Calculated properties

| Formula | Symmetry | System | Method | Remark | Result | measured |
|---|---|---|---|---|---|---|
| cubic lanthanum gallium oxide | - | - | DFT (PBE) | - | volume per atom 12 Å3/atom | LaGaO3 (Pnma): volume = 11.74 Å³/atom (diffraction) |
| Si4C3Ge | #115 | neutral Ge vacancy, 32-atom supercell, referenced to the pure elements | r2SCAN meta-GGA | doubtful: it includes the strain energy of another functional's geometry | formation energy -2.6 eV | - |
| MgNiCr2O8 | #12 | - | MACE-MPA-0 (machine-learned potential) | - | volume per atom 13 Å3/atom | - |
| Al7Te10 | #155 | Si substituting for Al (site 3 of 3), 1 out of 14 | PBEsol0 | - | calculated energy of the lowest unoccupied state relative to the highest occupied state 1.277 eV; net spin magnetization integrated over the cell 1 μ_B; highest spin moment of any atom 0.147 μ_B | - |